Within PBEsol, Cd3Mg3S5Te (space group P3m1) is found to have a V/N of 25 Å^3/atom.
InLu2Mg2Y (space group P3m1) was studied in MS-PBEl, where its mean density of states in a window of roughly ±0.4 eV centred on EF equals 0.732 states/eV per atom and its energy relative to the composition-weighted average of Mg2Y3In and Mg2Lu3In in their P-3m1 forms equals -0.774 meV/atom.
Within revTPSS, Ag2Se2Sr (space group P-3m1) is found to have a V/N of 24 Å^3/atom.
Within BEEF-vdW, Ti2SSe2Te (space group P3m1) is found to have a ΔEf of -1.1 eV per atom.
Within HSE06, CsIN3Rb (space group P42_12) is found to have an energy relative to the composition-weighted average of Rb2N3I and Cs2N3I in their P4/mbm forms of 5.176 meV/atom.
Within PBEsol, HfMg2O6Ti (space group R3) is found to have a computed band gap of 3.7 eV.
Within HLE17, AlMnOs (space group P4/nmm) (-1% uniaxial deformation along [100]) is found to have a mean density of states in a window of roughly ±0.2 eV centred on EF of 0.986 states/eV per atom.
Li2O (space group P4_2/mnm) (-0.75% uniaxial deformation along [100]) was studied in PET-MAD-S 1.6 (machine-learned potential), where its V/N equals 9 Å^3/atom. Experimentally, unstrained Li2O (Fm-3m) has a volume of 8.19 Å³/atom (diffraction).
Within vdW-DF, RbScSe2 (space group R-3m) (remark: without LO-TO splitting) is found to have a highest optical phonon frequency at Γ of 257 cm⁻¹.
Within r2SCAN+D3(BJ), S3SeSnTi (space group Pm) (remark: without LO-TO splitting) is found to have a highest optical phonon frequency at Γ of 347 cm⁻¹.
GeSbV (space group I4mm) (keeping the VGeAs lattice) was studied in HSE06, where its mean density of states in a window of roughly ±0.2 eV centred on EF equals 0.126 states/eV per atom.
LiPSr (space group P4/nmm) was studied in HSE06, where its ΔEf equals -1.1 eV per atom.
Al3Cu2Ni (space group Imma) was studied in PBEsol, where its computed band gap equals 0.0 eV.
Within PET-OMat-S (machine-learned potential), CuNbRh (space group I4mm) is found to have a ΔEf of -0.2 eV per atom.
AlN4ScY2 (space group P2/m) was studied in PBEsol, where its computed minimum direct band gap equals 0.168 eV.
Ag3Cu2Sr (space group R3m) was studied in r2SCAN+SOC, where its ΔEf equals 0.0 eV per atom.